According to r2SCAN, tetragonal CaCu2Sb2 (space group P4/nmm) has an atomic volume of 22 A^3/atom.
At the r2SCAN+rVV10 level, C6H4Cl2CuN2S (space group P21/m) shows an atomic volume of 12 A^3/atom.
According to r2SCAN+rVV10, cubic Fr2NbCl6 (space group Fm-3m) has an atomic volume of 31 A^3/atom.
According to r2SCAN+rVV10, orthorhombic ZrSnSe4 (space group Cmc21) has an atomic volume of 27 A^3/atom.
Experiment gives Na4Cu(P3O9)2·4H2O (P-1) a volume of 11.05 Å³/atom (diffraction). At the r2SCAN level, triclinic Na4Cu(P3O9)2·4H2O (space group P-1) shows an atomic volume of 11 A^3/atom.
According to r2SCAN, Sr2Ru2GeN (space group Immm) has an atomic volume of 21 A^3/atom.
According to r2SCAN+U, Ba2CeNbO6 (space group I4/m) has an atomic volume of 16 A^3/atom.
According to r2SCAN, tetragonal MnPd5S (space group P4/mmm) has an atomic volume of 15 A^3/atom.
According to r2SCAN, Ca2MgPd5Zn2 (space group P4/mbm) has an atomic volume of 18 A^3/atom.
At the r2SCAN level, monoclinic Y6ScAl2 (space group C2/m) shows an atomic volume of 28 A^3/atom.
At the r2SCAN level, monoclinic Pd5Bi4 (space group C2/m) shows an atomic volume of 21 A^3/atom.
According to r2SCAN+rVV10, tetragonal La4BiSe3 (space group I4/mmm) has an atomic volume of 30 A^3/atom.
According to r2SCAN, Sc2MnFeGe2C (space group Cm) has an atomic volume of 15 A^3/atom.
At the r2SCAN+rVV10 level, AgNb4P2S20 (space group C2/c) shows an atomic volume of 22 A^3/atom.
At the r2SCAN+rVV10 level, rhombohedral Cs4GeCl6 (space group R-3c) shows an atomic volume of 35 A^3/atom.
According to r2SCAN, tetragonal Sr2Rh4GaAs3 (space group P-4m2) has an atomic volume of 19 A^3/atom.
According to r2SCAN, tetragonal Zr3Au2Zn (space group P4/mmm) has an atomic volume of 20 A^3/atom.
According to r2SCAN, triclinic Mg4Ag3Ga5 (space group P-1) has an atomic volume of 19 A^3/atom.
According to r2SCAN, tetragonal Ti2Pt (space group I4/mmm) has an atomic volume of 16 A^3/atom.
At the r2SCAN+rVV10 level, orthorhombic ordered CaTe0.75Se0.25 (space group Cmmm) shows an atomic volume of 30 A^3/atom.
At the r2SCAN+U level, tetragonal MgMnGaO4 (space group P4122) shows an atomic volume of 10 A^3/atom.
At the r2SCAN level, cubic VRh2Cu (space group Fm-3m) shows an atomic volume of 13 A^3/atom.
According to r2SCAN, YMgAl4 (space group Immm) has an atomic volume of 20 A^3/atom.
At the r2SCAN+U+rVV10 level, monoclinic Cs2InVI6 (space group C2/m) shows an atomic volume of 42 A^3/atom.
At the r2SCAN+U level, tetragonal K4LiNp3O12 (space group I4/mmm) shows an atomic volume of 15 A^3/atom.
At the r2SCAN level, tetragonal Sc4Co3Pd (space group P4/mmm) shows an atomic volume of 16 A^3/atom.
According to r2SCAN, WMoCr4 (space group F-43m) has an atomic volume of 13 A^3/atom.
At the r2SCAN level, cubic V6IrGe (space group Pm-3) shows an atomic volume of 13 A^3/atom.
According to r2SCAN, cubic Mo3PtCuN (space group P213) has an atomic volume of 13 A^3/atom.
According to r2SCAN, trigonal Cs3In2F9 (space group P-3m1) has an atomic volume of 20 A^3/atom.
At the r2SCAN level, cubic Ni3CoS4 (space group P-43m) shows an atomic volume of 16 A^3/atom.
At the r2SCAN+rVV10 level, SnHCl3 (space group P21/c) shows an atomic volume of 26 A^3/atom.